α-hafnium (+4.5% [1-100]/[11-20] shear strain) was studied in PBEsol, where its lowest optical phonon at the zone centre (negative if imaginary) equals 75.91 cm⁻¹, its electron-phonon coupling constant λ equals 0.500 and its electrons' mean free path at 300 K equals 4.300 nm. As measured, unstrained Hf (P63/mmc) has an electron–phonon coupling constant of 0.34 (empirical, from tunnelling, Tc and specific heat).
CaSTe4 (Cmcm, no. 63) was studied in r2SCAN, where its density equals 4.369 g/cm³, its mean distance to the nearest neighbour equals 2.686 Å, its lattice constant a equals 9.590 Å, its lattice constant b equals 8.811 Å, its lattice constant c equals 10.48 Å and its mean distance from the Te site to its first shell of neighbours equals 2.614 Å.
Within r2SCAN, GaAlN2 (P4/mmm) is found to have a volume of 9 Å³/atom.
Within PBEsol, GaN (gallium nitride) (under biaxial strain of -0.8% in the (11-20) plane) is found to have a transverse speed of sound in a polycrystal of 4.161 km/s and an elastic Debye temperature of 615.4 K. When unstrained GaN (P63mc) is measured, the transverse speed of sound is 4.444 km/s (single crystal, average of measured single-crystal elastic constants). When unstrained GaN (wurtzite, P63mc) is measured, the Debye temperature is 600 K.
HfZrC (R3m) was studied in PBEsol, where its density equals 9.545 g/cm³, its mean distance to the nearest neighbour equals 2.260 Å, its lattice constant a equals 3.277 Å, its lattice constant c equals 15.81 Å and its mean distance from the Zr site to its 3 nearest neighbours equals 2.288 Å.
Pd2AuCuSn (P3m1) was studied in PBEsol, where its formation energy equals -0.1 eV/atom.
HfSiC2 (P3m1, no. 156) (under biaxial strain of -1.6% in the (0001) plane) was studied in optB88-vdW, where its volume equals 13 Å³/atom.
gray antimony (Sb) (under biaxial strain of +2% in the (0001) plane) was studied in PBEsol, where its Drude plasma energy (along c) equals 2.080 eV, its energy relative to the unstrained cell equals 7.373 meV/atom and its mean in-plane stress, positive in tension equals 1.921 GPa.